First-principles data

SiSn (P63mc), +1% biaxial strain in the (0001) plane, other dimensions held
functional: LDA
minimum optical phonon frequency ω_min at the Γ point (imaginary modes negative): 43.42 cm-1

zinc-blende AlP (F-43m), -0.5% biaxial strain in the (110) plane
functional: MACE-MPA-0 (machine-learned potential)
average volume per atom: 20.5 Å³ per atom

3R-niobium disulfide (R3m, #160)
functional: r2SCAN
remark: doubtful: it includes the strain energy of another functional's geometry
ΔHf: -1.21 eV per atom
expt.: NbS2 (phase not stated): formation enthalpy = -356 kJ/mol (298.15 K)

Al2Bi5LaO12 (Cm, #8)
functional: SevenNet-0 (machine-learned potential)
average volume per atom: 15.4 Å³ per atom

MoRu (P-6m2, #187), -3.6% (0001) biaxial strain
functional: MACE-MPA-0 (machine-learned potential)
minimum optical phonon frequency ω_min at the Γ point (imaginary modes negative): 127.4 cm-1

KBiTi2O6 (Pmm2)
functional: LDA
average volume per atom: 11.9 Å³ per atom

rock-salt PbSe (Fm-3m)
functional: GFN1-xTB (tight binding)
average volume per atom: 26.0 Å³ per atom
expt.: volume = 28.71 Å³/atom (diffraction)

HfO5W (Pmn21, #31), -1.5% uniaxial deformation along [001], cell otherwise fixed
functional: revTPSS
theoretical smallest direct gap: 0.929 eV